Compound, Symmetry, Case, experimental value, Functional, IP [eV]
Cd2STe(11-20), "R3m, #160", 8.9 Å thick film, -, DFT (PBEsol), 5.59
aluminum orthotantalate (AlTaO4), "C2/c, #15", "(010)-oriented surface, 10.0 Å thick film", -, DFT (PBE), 7.02
Zn3SeTe2(11-20), "P3m1, #156", 4.2 Å thick film, -, DFT (PBEsol), 5.50
In2Al3As5(100), "Imm2, #44", 6.2 Å thick film, -, MS2, 5.37
4H-gallium monoselenide, -, "nanosheet, 1 ML", GaSe (P-6m2): ionisation energy 5.4 eV (ultraviolet photoemission in ultrahigh vacuum), DFT-LDA, 6.08
2H-SnS2, P-3m1, "sheet, 2 layers", "SnS2 (P-3m1): ionisation energy 6.44 eV (single crystal, 300 K, slight surface contamination, possible band bending, XPS)", HSEsol, 7.35
beta-RuP4, P-1, "(001) surface, 18.8 Å film", -, DFT (PBE), 5.07
ScAlN2(11-20), "P3m1, #156", 8.4 Å thick film, -, DFT (PBEsol), 4.33
Cu2InAlO4(010), "C2/m, #12", 7.7 Å thick film, -, DFT (PBE), 4.64
NaBiSSe(100), "Pmn21, #31", 8.4 Å thick film, -, PBE0@PBE, 5.43
KO3Cl, -, "slab cut parallel to the (010) plane, roughly 8 Å in thickness, outermost O sites occupied by S", -, DFT (PBEsol), 6.16
ScInN2, C2/m, "(100) surface, 6.9 Å film", -, DFT (PBE), 4.09